Simulation summary

| crystal | symmetry | case | functional | remark | result | observed |
|---|---|---|---|---|---|---|
| ordered Ga0.5Al0.5N | P3m1 | point defect O_{N} (next to 1 Al and 3 Ga), sublattice concentration 1/18 | PBE | doubtful: it includes the strain energy of another functional's geometry | substitutional energy -0.79 eV | - |
| cubic SrTiO3 | Pm-3m | - | optB88-vdW | - | volume 12.1 A^3/atom | volume = 11.85 Å³/atom (diffraction) |
| Mg2SSe | P-4m2 | neutral Mg vacancy, 32-atom cell | PBE | - | average nearest-neighbor outward relaxation at the defect site 0.033 angstrom; maximum change in position of a host atom 0.142 angstrom | - |
| Zn2CdMgO4 | P2/m | - | PBE | doubtful: it includes the strain energy of another functional's geometry | energy of mixing ΔE_mix (reference states: MgZnO2 and CdZnO2, both in space group R-3m) 36.64 meV/atom | - |
| ordered Sn0.25Si0.75 | Fmm2 | (010)-oriented surface, 19.2 Å thick hydrogen-passivated film | RPBE | - | computed VBM–CBM gap 0.54 eV | - |
| Ir2NbVO8 | Pmmm | - | r2SCAN | - | N(E) within ~0.4 eV of EF 0.367 states/eV per atom; near-EF spin polarization 29.74 %; maximum local spin moment 0.867 μ_B | - |
| 3R-MoS2 | R3m | sheet, 3 layers | PBE+D3(BJ) | doubtful | conduction-band effective mass 0.77 m_0 | - |
| MoO2Br2 | - | point defect Cl_{O} (site 2 of 2) in a sheet, x_Cl = 25% | HSEsol | - | computed electronic gap between occupied and empty levels 1.000 eV; M_tot per cell 1 μ_B; maximum local spin moment 0.764 μ_B | - |
| InCo2Zr2 | P4/mbm | - | PBE | - | N(E) within ~0.4 eV of EF 0.980 states/eV per atom | - |
| Al2V3TiC2 | P3m1 | neutral point defect Al_{V} (site 1 of 3), relative to the pure elements, supercell of 32 atoms | revPBE | doubtful: it includes the strain energy of another functional's geometry | defect formation energy 1.74 eV | - |
| MnB | - | (001)-oriented film, thickness ~8 Å, Cr replacing the outermost Mn atoms | PBE | - | average distance from each atom to its closest neighbor 1.935 angstrom; vertical distance between the top and bottom atoms 6.980 angstrom; distance from a substituent to the closest unsubstituted atom of the slab 2.103 angstrom | - |
| alpha′-Ag3In | Pm-3m | - | PBE | - | N(E) within ~0.2 eV of EF 0.289 states/eV per atom; mean carrier speed at the Fermi energy 12.67 10⁵ m/s | - |